Computed values

Calculations on WTi₃Si₂V₂ [Pm, No. 6] with MACE-MPA-0 (machine-learned potential) (remark: doubtful) yield a bulk elastic modulus of 148 GPa.
Calculations on Mn₂PI [Cm, No. 8] (-3% strain applied along the [100] axis) with SevenNet-0 (machine-learned potential) yield a V/N of 21.0 Å^3/atom.
Calculations on rhombohedral lanthanum aluminate [R3̄c, No. 167] with DFT (LDA) (remark: doubtful: it includes the strain energy of another functional's geometry) yield a ΔEf of -3.71 eV atom⁻¹. In experiments on it, the formation enthalpy is -3588 kJ/mol for La2Al2O6 (298 K).
Calculations on RuS₂ (ruthenium disulfide) [P6₃/mmc, No. 194] with DFT (LDA) yield a DOS near EF (about ±0.2 eV) of 0.899 states/eV per atom and an energy relative to the pyrite phase of 548.8 meV/atom.
With HSE06@PBE, we obtain for MgZnO2 [P-4m2] (+1.2% biaxial strain in the (001) plane) a theoretical lowest direct bandgap of 3.597 eV. Experimentally, MgZnO2 (alloy, P63mc) has a band gap of 4.5 eV (film).
With MACE-MPA-0+D3(BJ) (machine-learned potential), we obtain for InNa₂AgO₂ [I4mm, No. 107] (remark: without LO-TO splitting) a highest Γ-point phonon frequency of 495 1/cm.
With DFT (LDA), we obtain for Sn2Cd2Se3Te [Pmmm] (+2.25% biaxial strain in the (001) plane) a DOS near EF (about ±0.2 eV) of 0.199 states/eV per atom.
Calculations on CSi₂O₆ [C222, No. 21] (pressurized to 2 GPa) with DFT-PBEsol (remark: doubtful) yield an orientationally averaged effective hole mass (harmonic average) of 2.275 mₑ.